DFT results

Q: What does r2SCAN give for Sc₄GaC₂Bi [P6̄m2]?
A: The bulk modulus is 97 GPa.

Task: estimate the r2SCAN result for Pd₂AgAu₈ [C2/m].
Answer: bulk modulus 154 GPa

Task: estimate the r2SCAN+rVV10 result for Ba3In2P4 [Pnnm].
Answer: bulk modulus 44 GPa

Q: What does r2SCAN give for ZrIrBi [F-43m]?
A: The bulk modulus is 146 GPa.

Task: estimate the r2SCAN+rVV10 result for PdTe₂ [P3̄m1].
Answer: bulk modulus 63 GPa
In experiments on PdTe2 (P-3m1), the bulk modulus is 102 GPa (trigonal CdI2 type, high-pressure X-ray diffraction).

Q: What does r2SCAN give for HfTiSnO₆ [P4₂nm]?
A: The bulk modulus is 222 GPa.

Task: estimate the r2SCAN result for SrMnCoAs₂ [I4̄m2].
Answer: bulk modulus 55 GPa

Q: What does r2SCAN give for Zn3GaO4 [I-42m]?
A: The bulk modulus is 142 GPa.

Task: estimate the r2SCAN result for HfNbZn4 [F-43m].
Answer: bulk modulus 136 GPa

Q: What does r2SCAN give for BiGeTeO₆ [P3̄1c]?
A: The bulk modulus is 145 GPa.

Task: estimate the r2SCAN result for La₂Ru₂Sn [C2/c].
Answer: bulk modulus 89 GPa

Task: estimate the r2SCAN+rVV10 result for C₈H₁₈Cd₂Cl₄N₂O₆ [P2₁/c].
Answer: bulk modulus 25 GPa